{"formula": "TiAgF6", "sg": "P-1", "xc": "DFT (PBEsol)", "calculated energy band gap [eV]": 0.24}
{"formula": "Be1 Se1 Te1 Zn1", "sg": "Pmm2", "case": "-3% (010) biaxial strain, out-of-plane dimension fixed", "xc": "r2SCAN meta-GGA", "calculated energy band gap [eV]": 1.67}
{"formula": "CaLaAuSSe2", "sg": "Cmcm", "case": "at 6 GPa", "xc": "HSE06 hybrid DFT", "calculated energy band gap [eV]": 1.97}
{"formula": "Cu3 Pt1 Ru1 Ta1", "sg": "Cc", "xc": "DFT (PBEsol)", "calculated energy band gap [eV]": 0.00}
{"formula": "Br2 H6 S1 Se1", "sg": "R3m", "case": "+1% isotropic strain within the (0001) plane", "xc": "HSE06+D3", "calculated energy band gap [eV]": 5.47}
{"formula": "C3 Ge1 Hf5 Ta1", "sg": "P3m1", "xc": "HSE06 hybrid DFT", "calculated energy band gap [eV]": 0.00}
{"formula": "SnVS3Se", "sg": "Pm", "xc": "rVV10", "calculated energy band gap [eV]": 0.00}
{"formula": "Ni1 Pd5 Si3", "sg": "I-4m2", "xc": "HISS", "calculated energy band gap [eV]": 0.00}
{"formula": "In1 K1 S2", "sg": "Pna2_1", "xc": "HSE06 hybrid DFT", "calculated energy band gap [eV]": 3.14}
{"formula": "KGdTe2", "sg": "R-3m", "xc": "r2SCAN meta-GGA", "calculated energy band gap [eV]": 1.30}
{"formula": "Cl3 F3 Ge1 Si1", "sg": "C2/m", "xc": "DD-r2SCANH", "calculated energy band gap [eV]": 8.89}
{"formula": "Br3 Rb1 Yb1", "sg": "Pm-3m", "xc": "HSE06 hybrid DFT", "remark": "4f levels left out", "calculated energy band gap [eV]": 5.27}
{"formula": "platinum(II) sulfide (PtS)", "sg": "P4_2/m", "case": "[100]–[001] shear strain: +2.25%", "xc": "sX-LDA", "calculated energy band gap [eV]": 1.11, "expt.": "unstrained PtS (P42/mmc): optical gap 0.8 eV (300 K, direct)"}
{"formula": "Al2 Cu1 Ti2", "sg": "I4mm", "xc": "HSE06 hybrid DFT", "calculated energy band gap [eV]": 0.00}
{"formula": "Al2 C2 N3 V3", "sg": "R3m", "case": "constrained to the V3Cr2C2N3 lattice", "xc": "DFT (PBEsol)", "calculated energy band gap [eV]": 0.00}
{"formula": "C2H12In2N2", "sg": "P2_1/c", "xc": "HSE06+D3(BJ)", "calculated energy band gap [eV]": 5.18}
{"formula": "C8H12O4", "sg": "P-1", "case": "8 GPa", "xc": "rVV10", "calculated energy band gap [eV]": 2.93}
{"formula": "C1 Cu3 S4", "sg": "I-42m", "xc": "HSE06 hybrid DFT", "calculated energy band gap [eV]": 0.00}
{"formula": "C5H7N11O6", "sg": "P-1", "xc": "DD-r2SCANH", "calculated energy band gap [eV]": 4.36}
{"formula": "Bi1 Ga1 Mg2 O6", "sg": "R3", "xc": "TPSSh", "calculated energy band gap [eV]": 2.21}
{"formula": "Al5 As4 In1 P2", "sg": "P3m1", "case": "[1-100] axis strained uniaxially by -1%", "xc": "GW (G0W0 from PBE)", "calculated energy band gap [eV]": 1.25}
{"formula": "SrCaV2O7", "sg": "C2", "xc": "HSE06 hybrid DFT", "calculated energy band gap [eV]": 5.00}
{"formula": "CsCl-type iron monoaluminide", "case": "+2% strain along [110], no Poisson relaxation", "xc": "HISS", "calculated energy band gap [eV]": 0.00, "expt.": "unstrained FeAl (Pm-3m): band gap 0 eV (metallic, no gap)"}
{"formula": "15R-silicon carbide", "sg": "R3m", "case": "[1-100] axis strained uniaxially by -1.6%", "xc": "HSE06 hybrid DFT", "calculated energy band gap [eV]": 2.66, "expt.": "unstrained SiC (15R, R3m): band gap 3.02 eV (0 K)"}
{"formula": "Hf3Pt2FeAl3", "sg": "P-62m", "xc": "HSE06 hybrid DFT", "calculated energy band gap [eV]": 0.00}
{"formula": "F5 Sn1 V1", "sg": "Immm", "case": "spins antiparallel between neighbouring (110) planes", "xc": "DFT (PBEsol)", "calculated energy band gap [eV]": 0.00}
{"formula": "Ni2 Se1", "sg": "Cmcm", "case": "[001] axis strained uniaxially by -2%", "xc": "PBEsol+DMFT", "calculated energy band gap [eV]": 0.00}
{"formula": "Al3 B2 In1 N6", "sg": "P1", "xc": "HSE06 hybrid DFT", "calculated energy band gap [eV]": 4.15}
{"formula": "Al1 As3 B1 Ga1", "sg": "Cm", "case": "constrained to the GaAlBP3 lattice", "xc": "WC", "calculated energy band gap [eV]": 0.40}
{"formula": "luzonite (Cu3AsS4)", "case": "+2.4% isotropic strain within the (100) plane", "xc": "DFT (PBEsol)", "calculated energy band gap [eV]": 0.00, "expt.": "unstrained Cu3AsS4 (I-42m): band gap 1.2 eV"}
{"formula": "A15 Zr3Au", "sg": "Pm-3n", "case": "-1.5% isotropic strain within the (111) plane", "xc": "DFT (PBEsol)", "calculated energy band gap [eV]": 0.00, "expt.": "unstrained Zr3Au (Pm-3n): band gap 0 eV (a metal, no gap)"}
{"formula": "Cs1 Cu1 Rb4 Sb2", "sg": "R-3m", "case": "[0001]–[1-100] shear strain: +2.25%", "xc": "GLLB-SC", "calculated energy band gap [eV]": 2.47}